{"compound": "ordered Ge0.25Si0.75O2", "space_group": "C2/m, #12", "system": "+1.5% (100) biaxial strain", "method": "PET-MAD-S 1.6 (machine-learned potential)", "V/N [A^3/atom]": 8.3}
{"compound": "Sr2HfRuO6 (strontium hafnium ruthenium oxide)", "space_group": "I4/m, #87", "system": "+2% (001) biaxial strain", "method": "MACE-MPA-0 (machine-learned potential)", "V/N [A^3/atom]": 13.6}
{"compound": "BaSr2Zr3O9 (barium strontium zirconium oxide)", "space_group": "P-3m1, #164", "method": "SevenNet-l3i5 (machine-learned potential)", "V/N [A^3/atom]": 15.0}
{"compound": "ScInO3 (scandium indium oxide)", "space_group": "R3c, #161", "system": "+2% (0001) biaxial strain", "method": "GGA-PBEsol", "strain energy E_s [meV/atom]": 9.463, "average in-plane stress (tensile positive) [GPa]": 6.316}
{"compound": "TiSi2O6", "space_group": "C2", "system": "-0.75% biaxial strain in the (001) plane", "method": "PET-MAD-S 1.6 (machine-learned potential)", "strain energy E_s [meV/atom]": 0.300, "average in-plane stress (tensile positive) [GPa]": -0.402}
{"compound": "NiAs-type NiBi", "space_group": "P63/mmc", "method": "GGA-PBE", "ρ_calc [g/cm³]": 11.17, "average distance from each atom to its closest neighbor [Å]": 2.689, "unit-cell parameter a [Å]": 4.179, "lattice parameter c [Å]": 5.260, "average distance from the Bi site to its 6 nearest neighbors [Å]": 2.748, "experiment": "a = 4.07, c = 5.35 Å (NiAs type)"}
{"compound": "rock-salt PbTe", "space_group": "Fm-3m, #225", "method": "GFN1-xTB (tight binding)", "bulk modulus B_0 [GPa]": 97, "experiment": "bulk modulus 39.8 GPa"}
{"compound": "4H-SiC", "space_group": "P63mc, #186", "system": "-0.5% uniaxial deformation along [0001]", "method": "Vashishta (force field)", "strain energy E_s [meV/atom]": 0.272, "longitudinal stress in uniaxial tension (+) or compression (−) [GPa]": -1.601}
{"compound": "PbGeCO", "space_group": "P3m1", "method": "r²SCAN", "average Fermi velocity [10⁵ m/s]": 2.918}
{"compound": "intermetallic Ti2MnFe", "space_group": "P4/mmm, #123", "method": "RPBE", "V/N [A^3/atom]": 13.4}
{"compound": "Cu3Se2Te", "space_group": "P3m1", "method": "GGA-PBEsol", "formation energy from the elements [eV atom⁻¹]": -0.07}
{"compound": "ordered W0.25Mo0.75S2", "space_group": "Imm2, #44", "system": "+0.5% (010) biaxial strain", "method": "PBE+D3(BJ)", "directional harmonic mean hole mass ⟨1/m_h*⟩⁻¹ [mₑ]": 0.668, "strain energy E_s [meV/atom]": 0.658, "average in-plane stress (tensile positive) [GPa]": 1.414}
{"compound": "CdSnO3 (cadmium tin oxide)", "space_group": "C2/m, #12", "method": "LDA", "unit-cell parameter a [Å]": 13.92, "unit-cell parameter b [Å]": 3.259, "lattice parameter c [Å]": 6.164, "ρ_calc [g/cm³]": 6.867, "average distance from each atom to its closest neighbor [Å]": 2.035, "cell angle beta (conventional cell) [°]": 105.1, "experiment": "CdSnO3 (perovskite type, Pnma): density 7.615 g/cm³ (X-ray cell volume)"}
{"compound": "Ti3VO8 (titanium vanadium oxide)", "space_group": "C2/m, #12", "system": "+1.5% uniaxial deformation along [010]", "method": "r²SCAN", "largest atomic spin magnetic moment [Bohr magnetons]": 0.946}
{"compound": "Pb2Hg3S5 (lead mercury sulfide)", "space_group": "I-4m2, #119", "method": "LDA", "electron band mass [mₑ]": 0.29}
{"compound": "alumotantite (AlTaO4)", "system": "+1.6% (010) biaxial strain", "method": "GGA-PBEsol", "strain energy E_s [meV/atom]": 7.007, "average in-plane stress (tensile positive) [GPa]": 6.883}
{"compound": "MgZn2O3", "space_group": "Cm", "system": "+1% uniaxial strain along [010]", "method": "GGA-PBE", "longest Zn bond length in the first coordination shell [Å]": 2.024, "average strain perpendicular to the loading direction [%]": -0.356}
{"compound": "Li2SnWO6", "space_group": "P4/m", "system": "at 5 GPa", "method": "WC", "calculated direct gap E_g,dir [eV]": 2.575}
{"compound": "Ba2SnTiO6 (barium tin titanium oxide)", "space_group": "Amm2, #38", "method": "SevenNet-l3i5 (machine-learned potential)", "V/N [A^3/atom]": 14.1}
{"compound": "ordered Ta0.5Nb1.5AsBi", "space_group": "Pmm2, #25", "system": "+4.5% uniaxial deformation along [001]", "method": "MACE-MPA-0 (machine-learned potential)", "V/N [A^3/atom]": 20.6}
{"compound": "TiVO3 (titanium vanadium oxide)", "space_group": "R3c, #161", "method": "LDA", "remark": "not the ground state", "ρ_calc [g/cm³]": 5.093, "average distance from each atom to its closest neighbor [Å]": 1.951, "unit-cell parameter a [Å]": 4.883, "lattice parameter c [Å]": 13.90, "average distance from the V site to its 6 nearest neighbors [Å]": 1.978}
{"compound": "ordered WGe0.5Si1.5", "space_group": "Imma, #74", "method": "PET-OMat-S (machine-learned potential)", "V/N [A^3/atom]": 14.1}
{"compound": "2H-MoTe2", "method": "LDA", "V/N [A^3/atom]": 24.2, "experiment": "volume 24.96 Å³/atom (diffraction)"}
{"compound": "Sr2SnTiO6", "space_group": "I4/m", "method": "r²SCAN", "formation energy from the elements [eV atom⁻¹]": -3.00}
{"compound": "YScIn2N4 (yttrium scandium indium nitride)", "space_group": "Pmm2, #25", "method": "GW (G₀W₀@PBE)", "calculated electronic band gap [eV]": 1.98}
{"compound": "intermetallic Rh3Cu", "space_group": "Pmmm, #47", "method": "GGA-PBEsol", "formation energy from the elements [eV atom⁻¹]": 0.06}
{"compound": "Ba2LaAg3O7", "space_group": "Pmmm", "method": "MACE-MPA-0 (machine-learned potential)", "V/N [A^3/atom]": 16.4}
{"compound": "LaFeS3 (lanthanum iron sulfide)", "space_group": "Pm-3m, #221", "method": "PET-OMat-S (machine-learned potential)", "formation energy from the elements [eV atom⁻¹]": -1.08}
{"compound": "ordered Si0.5Ge2.5N4", "space_group": "Pm, #6", "method": "GGA-PBEsol", "electron band mass [mₑ]": 0.29}
{"compound": "ordered Sc0.75In0.25N", "space_group": "C2/m, #12", "system": "-1% (001) biaxial strain", "method": "GGA-PBEsol", "V/N [A^3/atom]": 11.3}
{"compound": "Pb2SeTe", "space_group": "P3m1", "method": "GGA-PBE", "V/N [A^3/atom]": 40.9}
{"compound": "Sc2ZrN2S2", "space_group": "P-6m2, #187", "method": "GGA-PBE", "directional harmonic mean hole mass ⟨1/m_h*⟩⁻¹ [mₑ]": 0.247}